| crystal | symmetry | system | theory | remark | result | measured |
|---|---|---|---|---|---|---|
| cubic Y2O3 | - | - | BEEF-vdW | - | bulk modulus 134 GPa | bulk modulus 145 GPa |
| CsCl-type CsAu | Pm-3m | - | B3LYP | - | volume 46.2 Å³/atom | volume 38.71 Å³/atom (diffraction) |
| ZrIrSn | P-62c, no. 190 | - | HSEsol | - | volume 18.6 Å³/atom | ZrIrSn (P-62m): volume 18.88 Å³/atom (diffraction) |
| LaRh | Cmcm | - | PET-MAD (a learned potential that was trained on r2SCAN), at its own relaxed structure and not DFT's | - | formation energy -0.75 eV/atom | formation enthalpy -113 kJ/mol (298 K, high temperature calorimetry) |
| C15 ScIr2 | Fd-3m, no. 227 | - | r2SCAN+rVV10 | - | formation energy -0.78 eV/atom | formation enthalpy -198.9 kJ/mol (powder, direct synthesis calorimetry) |
| RuSe2 | Pa-3, no. 205 | - | HSE06+D3 | - | calculated least direct gap 1.60 eV | - |
| SrSn2Se4 | Fdd2, no. 43 | - | r2SCANh | it relaxed far from the starting structure | formation energy -0.98 eV/atom | - |
| bunsenite (NiO) | - | - | vdW-DF3-opt2 | - | lattice constant a 4.156 Å | a = 4.17 Å (rock-salt, paramagnetic phase, approximate) |
| CsInCl3 | I4/m, no. 87 | on the r2SCAN+rVV10 structure | CAM-B3LYP | - | calculated least direct gap 5.33 eV | optical gap 3.0 eV (charge-ordered distorted double perovskite, 300 K, optical absorbance) |
| pyrite-type NiS2 | - | - | BLYP | - | isotropic shear modulus 39.0 GPa; isotropic Young's modulus 99.4 GPa; isotropic Poisson's ratio 0.275; elastic constant C11 110 GPa; elastic constant C12 55.3 GPa; elastic constant C13 55.3 GPa | - |
| PrFe4P12 | Im-3 | - | revPBE+D3 | - | formation energy -0.79 eV/atom | - |
| SnGeS3 | P21/c, no. 14 | on the r2SCAN+rVV10 structure | evGW0 | - | calculated least direct gap 2.82 eV | band gap 2.23 eV |
| Y-124 (Ba2YCu4O8) | - | - | PBE+D3 | - | volume 13.4 Å³/atom | volume 13.42 Å³/atom (11 K, diffraction) |
| alpha-P4S3 | Pnma, no. 62 | - | r2SCANh | - | formation energy -0.17 eV/atom | formation enthalpy -37 kcal/mol (298 K) |
| Li2PbGeS4 | I-42m, no. 121 | - | SCAN | - | volume 20.8 Å³/atom | - |
| HgTe | F-43m, no. 216 | - | vdW-DF2 | - | lattice constant a 6.897 Å | a = 6.462 Å (zincblende, 298 K) |
| Ta4AlC3 | P63/mmc, no. 194 | - | RPBE | - | volume 13.1 Å³/atom | volume 12.64 Å³/atom (293 K, diffraction) |
| Eu2W3O12 | C2/c | - | HSE06 | - | electronic permittivity 3.70 | - |
| calcite (CaCO3) | - | - | revPBE+D3 | - | electronic permittivity 2.72 | electronic permittivity 2.17 (along c, infrared reflectance) |
| gray As | R-3m | - | vdW-DF3-opt2, Reuss's bound, as under hydrostatic pressure | - | bulk modulus 40 GPa | bulk modulus 59 GPa |
| Rb2AgVS4 | Fddd | on the r2SCAN+rVV10 structure | LC-ωPBE | - | calculated band gap 7.08 eV | - |
| orthorhombic LaFeO3 | Pnma | - | rev-vdW-DF2 | - | lattice constant a 5.430 Å; lattice constant b 7.693 Å; lattice constant c 5.477 Å | a = 5.565, b = 7.855, c = 5.556 Å (orthorhombic perovskite, Pnma setting, powder X-ray diffraction, on the paper's own axes) |
| alpha-Sn | - | - | BLYP | - | isotropic shear modulus 18.3 GPa; isotropic Young's modulus 45.1 GPa; isotropic Poisson's ratio 0.234; elastic constant C11 45.8 GPa; elastic constant C12 19.6 GPa; elastic constant C13 19.6 GPa | C11 69 GPa (inelastic neutron scattering), C12 29.3 GPa (inelastic neutron scattering); Sn (I41/amd): shear modulus 20 GPa, Poisson's ratio 0.36; Sn (β, I41/amd): Young's modulus 54 GPa |
| double perovskite Ba2YTaO6 | Fm-3m, no. 225 | - | HSE06 | of the electrons alone, at long wavelengths | refractive index 2.01; birefringence 0.000 | - |